| compound | symmetry | case | experiment | functional | remark | result |
|---|---|---|---|---|---|---|
| LaB6 | Pm-3m | on the lattice of SrB6 | unstrained LaB6 (Pm-3m): highest zone-centre phonon = 1258 cm⁻¹ (single crystal, A1g mode, highest of the Raman-active modes, Raman scattering) | SevenNet-l3i5 (machine-learned potential) | without LO-TO splitting | highest Γ-point phonon frequency 1194 1/cm |
| 2H-Au | - | +1% biaxial strain in the (11-20) plane | - | GGA-PBE | - | frequency of the lowest Γ-point optical mode (negative values denote imaginary frequencies) 33.11 1/cm |
| NbPdSi$_2$ | #51 | - | - | GGA-PBE | - | density of states within about 0.2 eV of the Fermi energy 0.431 states/eV per atom |
| Al$_5$InSb$_6$ | #157 | - | - | optB88-vdW | - | hole conductivity effective mass (directional harmonic mean) 0.190 m_e |
| Hf$_2$CN | #166 | - | - | GGA-PBE | - | density of states within about 0.2 eV of the Fermi energy 0.229 states/eV per atom; mean Fermi speed 8.882 10⁵ m/s |
| PbSe | - | freestanding sheet, +4.8% biaxial strain in its plane | - | optB88-vdW | - | ionization energy 5.10 eV |
| GeBiSbTe4 | - | sheet, -0.5% biaxial strain in its plane | - | HSE06@PBE | - | computed E$_{gap}$ 0.80 eV |
| GaBAs$_2$ | #160 | +3% biaxial strain in the (0001) plane | - | GGA-PBEsol | - | strain component in the direction normal to (0001) -1.133 % |
| HfSn$_2$N$_4$ | #6 | - | - | PET-OMat-S (machine-learned potential) | - | formation energy -0.35 eV atom⁻¹ |
| Zr$_{10}$Ge$_7$ | #162 | - | - | BLYP | - | computed E$_{gap}$ 0.00 eV |
| Li$_3$Fe$_3$TeO$_8$ | #166 | -0.8% uniaxial strain along [0001] | - | r²SCAN+rVV10 | doubtful | density of states within about 0.4 eV of the Fermi energy 0.234 states/eV per atom; spin polarisation near the Fermi level -99.98 % |
| GeS | - | freestanding sheet | - | BLYP | - | ionization energy 4.92 eV |
| BiGaO3 | R3c | -1.5% biaxial strain in the (0001) plane | - | HSE06@PBE | - | computed E$_{gap}$ 4.31 eV |
| Pb2HfSnO6 | Pmm2 | - | - | r²SCAN | - | CBM effective mass 0.34 m_e |
| GaAlO3 | Cm | +0.75% biaxial strain in the (001) plane | GaAlO3 (alloy, R-3c): band gap = 6.45 eV (film, XPS energy-loss onset) | PBE0@PBE | - | computed E$_{gap}$ 5.65 eV |
| GeSc$_2$SeTe$_3$ | #44 | +3% uniaxial strain along [001] | - | GGA-PBEsol | - | computed E$_{gap}$ 0.00 eV |
| Mg$_3$Zn$_2$Cd$_3$Se$_8$ | #6 | - | - | rSCAN | - | CBM effective mass 0.14 m_e |
| Ge$_2$Sb$_2$Se$_5$ | #8 | +0.8% biaxial strain in the (010) plane | - | r²SCAN | - | longest Ge–X distance (X = first-shell neighbor) 3.335 angstrom; strain component in the direction normal to (010) -0.065 % |
| Ba$_3$Ge$_2$ | #96 | - | - | PET-OMAD-S (machine-learned potential) | - | formation energy -0.56 eV atom⁻¹ |
| NiFePBr | - | freestanding sheet, +1.6% uniaxial strain in its plane, at right angles to a shortest lattice vector | - | DFT-LDA | without LO-TO splitting | highest Γ-point phonon frequency 450 1/cm |
| SrZr$_3$O$_6$ | #123 | - | - | r²SCAN | doubtful: it includes the strain energy of another functional's geometry | formation energy -2.99 eV atom⁻¹ |
| ordered Zr$_{0.25}$Ti$_{0.75}$O$_2$ | #8 | at 20 GPa | - | GGA-PBE | - | hole conductivity effective mass (directional harmonic mean) 0.852 m_e |
| BaCd$_4$La | #216 | - | - | PET-MAD-S 1.6 (machine-learned potential) | - | average volume per atom 27.4 Å³/atom |
| NiFe | #221 | at 5 GPa | NiFe (P4/mmm) at ambient pressure: volume = 11.49 Å³/atom (diffraction) | PET-OMat-S (machine-learned potential) | - | average volume per atom 10.9 Å³/atom |
| SnMo$_2$CGe$_2$ | #156 | - | - | GGA-PBE | - | density of states within about 0.2 eV of the Fermi energy 0.784 states/eV per atom |
| NbAs2 | I4/mmm | on the lattice of NbSi2 | unstrained NbAs2 (C2/m): band gap = 0 eV (a metal, no gap) | GGA-PBE | - | computed E$_{gap}$ 0.00 eV |
| Sn$_2$Si$_4$C$_5$Ge | #6 | - | - | PET-OMAD-S (machine-learned potential) | - | polycrystalline shear modulus in the Voigt-Reuss-Hill approximation 104.3 GPa; isotropic Young's modulus in the Voigt–Reuss–Hill (VRH) scheme 252.7 GPa; VRH Poisson's ratio 0.211; longitudinal sound velocity v$_l$ (polycrystalline) 7.518 km/s; transverse elastic wave velocity in the polycrystal 4.549 km/s; elastic Debye temperature θ$_D$ 632.7 K |
| spinel CdAl$_2$O$_4$ | - | +1.6% uniaxial strain along [001], other dimensions held | - | GLLB-SC | doubtful | hole conductivity effective mass (directional harmonic mean) 0.924 m_e |
| Li$_4$TaCo$_3$O$_8$ | #166 | - | - | GGA-PBEsol | - | average volume per atom 9.0 Å³/atom |
| ordered CoSi$_{0.5}$Ge$_{0.5}$ | #123 | +1% uniaxial strain along [110] | - | DFT-LDA | - | net magnetization 0.20 μB/atom |
| LuH$_2$ | #225 | on the lattice of LaH2 | - | r²SCAN | - | compression modulus 9 GPa |
| ordered PtS$_{1.4}$Se$_{0.6}$ | #156 | -0.8% uniaxial strain along [1-100] | - | rev-vdW-DF2 | - | strain energy E$_s$ 0.529 meV/atom; uniaxial tensile stress (negative in compression) -1.137 GPa |